DFT results

PBEsol run on Ge₃C (space group P3m1, #156) (remark: without LO-TO splitting) finished: highest optical phonon frequency at Γ = 614 cm^-1
LDA run on Se2SiO6 (space group P21/c) (remark: without LO-TO splitting) finished: highest optical phonon frequency at Γ = 862 cm^-1
rVV10 run on BiSbSe₂Te (space group R3m, #160) (remark: without LO-TO splitting) finished: highest optical phonon frequency at Γ = 169 cm^-1; vs experimental value: highest zone-centre phonon 186.6 cm⁻¹ (5 K, polarised Raman scattering)
PET-MAD-S 1.6 (machine-learned potential) run on ordered Cd₀.₅Hg₀.₅S₀.₅Se₀.₅ (space group P3m1, #156) (remark: without LO-TO splitting) finished: highest optical phonon frequency at Γ = 243 cm^-1
SevenNet-0 (machine-learned potential) run on HfZrSi2 (space group Pmc21) (remark: without LO-TO splitting) finished: highest optical phonon frequency at Γ = 348 cm^-1
PBEsol run on Fe₅PtNi₄ (space group P4/mmm, #123) (remark: without LO-TO splitting) finished: highest optical phonon frequency at Γ = 295 cm^-1
PET-MAD-S 1.6 (machine-learned potential) run on ordered Sb₂Se₀.₅Te₂.₅ (space group C2/m, #12) (remark: without LO-TO splitting) finished: highest optical phonon frequency at Γ = 180 cm^-1
PBE run on In₃PAsSb (space group P3m1, #156) (remark: without LO-TO splitting) finished: highest optical phonon frequency at Γ = 280 cm^-1
PBE run on Hg2ZnS2Se (space group P3m1) (remark: without LO-TO splitting) finished: highest optical phonon frequency at Γ = 272 cm^-1
rev-vdW-DF2 run on ordered GeTe₀.₅Se₀.₅ (space group Pmc2₁, #26) (remark: without LO-TO splitting) finished: highest optical phonon frequency at Γ = 203 cm^-1
PBEsol run on PbSi₃C₄ (space group P3m1, #156) (remark: without LO-TO splitting) finished: highest optical phonon frequency at Γ = 902 cm^-1
PET-OMat-S+D3(BJ) (machine-learned potential) run on Sb4S3SeTe2 (space group Pm) (remark: without LO-TO splitting) finished: highest optical phonon frequency at Γ = 254 cm^-1
PET-OMat-S (machine-learned potential) run on Ru₂RhCo₂ (space group R3m, #160) (remark: without LO-TO splitting) finished: highest optical phonon frequency at Γ = 243 cm^-1
PET-OMat-S (machine-learned potential) run on CoNiCu (space group P3m1, #156) (remark: without LO-TO splitting) finished: highest optical phonon frequency at Γ = 267 cm^-1
PBEsol run on Bi₄PO₄Cl (space group C2/m, #12) (remark: without LO-TO splitting) finished: highest optical phonon frequency at Γ = 484 cm^-1
PET-OMat-S+D3(BJ) (machine-learned potential) run on Mg2SnBr6 (space group C2/m) (remark: without LO-TO splitting) finished: highest optical phonon frequency at Γ = 286 cm^-1